Band gap: calculated and measured

hawleyite (CdS)
- calculated, PBE0: 2.74 eV
- calculated, GW (G₀W₀@HSE06): 2.50 eV
- calculated, PBEsol: 1.00 eV
- calculated, PBE: 1.04 eV
- calculated, mBJ: 2.60 eV
- calculated, r²SCAN: 1.53 eV
- calculated, GW (G₀W₀@r2SCAN): 2.31 eV
- calculated, LDA: 0.86 eV
- experiment: 2.4 eV (sphalerite)

Zr5Re24 (I-43m)
- calculated, r²SCAN: 0.00 eV
- experiment: 0 eV (a metal, no gap)

BiNbO4 (Pnna)
- calculated, PBE0: 5.15 eV
- calculated, mBJ: 3.78 eV
- calculated, revPBE+D3: 3.07 eV
- calculated, LDA: 2.95 eV
- calculated, r²SCAN: 3.47 eV
- calculated, B3LYP: 4.80 eV
- calculated, HSE06: 4.35 eV
- calculated, PBEsol: 2.97 eV
- experiment: 3.08 eV (optical gap, at an unstated temperature, by diffuse reflectance, on a polycrystal)

CaCu5-type ThNi5
- calculated, LDA: 0.00 eV
- calculated, PBEsol: 0.00 eV
- calculated, optB86b-vdW: 0.00 eV
- calculated, PBE: 0.00 eV
- calculated, r²SCAN: 0.00 eV
- experiment: 0 eV (Haucke compound, a metal, no gap)